First-principles data

Task: estimate the HSE result for SrNbNO₂ (Ima2).
Answer: mean atomic volume 13 Å3/atom

Task: estimate the r2SCAN+D4 result for K₂HOCl (P2₁/m).
Answer: mean atomic volume 21 Å3/atom

Task: estimate the HSE result for dimagnesium tricarbide (C2/m) (ε_[001] = +2.4%, uniaxial).
Answer: mean atomic volume 11 Å3/atom

Q: What does GGA-PBEsol give for HfZr₃C₄ (Pm3̄m)?
A: The mean atomic volume is 13 Å3/atom.

Task: estimate the PET-OMAD-S (machine-learned potential) result for WMoSiGe₃ (Amm2).
Answer: mean atomic volume 14 Å3/atom

As measured, MgGeO3 (C2/c) has a volume of 10.88 Å³/atom (293 K, diffraction).
Q: What does CHGNet 0.3.0 (machine-learned potential) give for CaIrO3-type magnesium metagermanate?
A: The mean atomic volume is 10 Å3/atom.

Q: What does SevenNet-l3i5 (machine-learned potential) give for K2PBr5 (I4mm)?
A: The mean atomic volume is 36 Å3/atom.

Q: What does HSEsol give for RhCuTe4 (P2/m) (+0.8% uniaxial strain along [100])?
A: The mean atomic volume is 24 Å3/atom.

Q: What does HISS give for YMn2Ga2C (P4/mmm) (-3% uniaxial strain along [100])?
A: The mean atomic volume is 15 Å3/atom.

Task: estimate the rev-vdW-DF2 result for Pb₂GeSn (Pmm2).
Answer: mean atomic volume 36 Å3/atom

Q: What does LDA give for PdNi (Pm3̄m) (remark: doubtful)?
A: The mean atomic volume is 12 Å3/atom.

Q: What does MACE-MPA-0 (machine-learned potential) give for ZrGe₂O₆ (P3̄1m)?
A: The mean atomic volume is 11 Å3/atom.

Q: What does HSEsol+SOC give for SrPtZnAl₂ (I4mm)?
A: The mean atomic volume is 20 Å3/atom.

Task: estimate the optB88-vdW result for Ru4Zn2SnGe (P4/mmm).
Answer: mean atomic volume 15 Å3/atom

Q: What does rev-vdW-DF2 give for RuAl₂ (Fddd) (ε_[010] = +1.5%, uniaxial)?
A: The mean atomic volume is 14 Å3/atom.

Task: estimate the r²SCAN result for Sc₆TeO₁₂ (R3̄).
Answer: mean atomic volume 11 Å3/atom

Task: estimate the SevenNet-0 (machine-learned potential) result for YRu₂Zn₂C (P4/mmm).
Answer: mean atomic volume 15 Å3/atom

Task: estimate the PET-OMAD-S (machine-learned potential) result for In₂Al₃AsP₄ (R3m).
Answer: mean atomic volume 23 Å3/atom

Task: estimate the GGA-PBEsol result for Ba₃ZrSn₂O₉ (P3̄m1).
Answer: mean atomic volume 14 Å3/atom

Task: estimate the PET-OMAD-S (machine-learned potential) result for Al₅P₂As₂Sb (Imm2).
Answer: mean atomic volume 23 Å3/atom

Task: estimate the GGA-PBEsol result for lanthanum lutetium oxide (Pnma) (biaxial ε∥ = +2%, (001) plane).
Answer: mean atomic volume 15 Å3/atom

Q: What does GGA-PBEsol give for Ba₂ZrNbO₆ (Fm3̄m)?
A: The mean atomic volume is 14 Å3/atom.

Task: estimate the r2SCAN+D3(BJ) result for ZrAuAl (Amm2).
Answer: mean atomic volume 18 Å3/atom

Q: What does r2SCAN+SOC give for BaPdAg₂ (R3̄m)?
A: The mean atomic volume is 26 Å3/atom.

Task: estimate the r²SCAN result for pyrite-type SiN₂ (ε_[110] = +1.5%, uniaxial).
Answer: mean atomic volume 7 Å3/atom

Task: estimate the SevenNet-0 (machine-learned potential) result for V₃Cr₇W₂ (Immm).
Answer: mean atomic volume 13 Å3/atom

Task: estimate the rev-vdW-DF2 result for AlTe (Fm-3m).
Answer: mean atomic volume 25 Å3/atom

Q: What does WC give for Cs₄BeBi₂ (R3̄m)?
A: The mean atomic volume is 51 Å3/atom.

Q: What does r²SCAN give for ScInAl2N4 (R-3m) (-2.4% biaxial strain in the (0001) plane)?
A: The mean atomic volume is 10 Å3/atom.

Q: What does GGA-PBEsol give for WNbGe₂Si₂ (Cm)?
A: The mean atomic volume is 15 Å3/atom.

Q: What does PBEsol+D3(BJ) give for CaCu₄In (F4̄3m)?
A: The mean atomic volume is 14 Å3/atom.

Task: estimate the optPBE-vdW result for LaPtBN (P4/nmm).
Answer: mean atomic volume 15 Å3/atom